According to r2SCAN, hexagonal CaMg2O12S3 (space group P6_3/m) has a hole mass (in the ab plane) of 26 m_e and a hole mass (along c) of 12 m_e.
As measured, BiKSe2 (R-3m) has a band gap of 1.09 eV (powder, diffuse reflectance). As measured, BiKSe2 (alloy, Fm-3m) has a band gap of 0.84 eV (diffuse reflectance). According to HSE06, alpha-NaFeO2-type BiKSe2 has a computed least direct gap of 2.10 eV, a computed band gap with spin-orbit coupling of 1.17 eV and a computed least direct gap with spin-orbit coupling of 1.47 eV.
At the r2SCAN level, monoclinic LaP6Pt4 (space group C2/c) shows a mean Bader basin volume (La) of 19.7 Å³, a mean Bader basin volume (Pt) of 19.8 Å³ and a mean Bader basin volume (P) of 15.5 Å³.
According to r2SCAN, Y3Ir2Ga2 (space group Pbcm) has an electrons per atom (filled shells, Y 4d) of 1.9, a band centre from the Fermi level (filled shells, Y 4d) of -2.43 eV, an electrons per atom (filled shells, Ir 5d) of 8.1, a band centre from the Fermi level (filled shells, Ir 5d) of -2.74 eV, an electrons per atom (filled shells, Ga 4s) of 1.2 and a band centre from the Fermi level (filled shells, Ga 4s) of -6.86 eV.